Calculated properties

Compound	Symmetry	System	experiment	Theory	Volume per atom [Å3/atom]
NiPt	P2/m	+2% uniaxial deformation along [001]	-	PBEsol	13
NbWAl₆	Cmmm	-	-	PET-OMAD-S (machine-learned potential)	15
YGe₃	Cmcm	external pressure of 8 GPa	-	HSE06	19
C6H16O4P2	P-1	-	volume 9.21 Å³/atom (294 K, diffraction)	rVV10	9
MoPt₃Cu₂	P4/mmm	biaxial ε∥ = +0.5%, (001) plane	-	PET-OMAD-S (machine-learned potential)	14
Xe	Fm3̄m	external pressure of 2 GPa	-	rev-vdW-DF2	46
Mg₄Zn₃O₇	R3̄m	external pressure of 4 GPa	-	MACE-MPA-0 (machine-learned potential)	10
Na2CuF4	P21/c	+1.2% biaxial strain in the (010) plane	unstrained Na2CuF4 (P21/c): volume 12.26 Å³/atom (diffraction)	r²SCAN	12
LuMn₂Al₅	I4/mmm	-	-	PBEsol	15
C₄H₈N₂O₄	C2/m	external pressure of 4 GPa	C4H8N2O4 (C2/m) at ambient pressure: volume 9.35 Å³/atom (diffraction)	r²SCAN+D3(BJ)	8
Br	Cmce	external pressure of 2 GPa	Br (Cmce) at ambient pressure: volume 32.57 Å³/atom (123 K, diffraction)	HSE06+D3	29
Ga6As3P2Sb	Cm	+1% uniaxial strain along [001]	-	PET-MAD-S 1.6 (machine-learned potential)	23
Co5Ga6	Immm	-	-	PBEsol	12
AgCuIn₂S₄	I4̄2m	-	-	PBEsol+D3(BJ)	22
ScZn₃AlO₆	R3m	external pressure of 3 GPa	-	rigid-ion Morse (force field)	11
Pd2Si	P63/mmc	-	Pd2Si (P-62m): volume 13.94 Å³/atom (diffraction)	PBEsol	14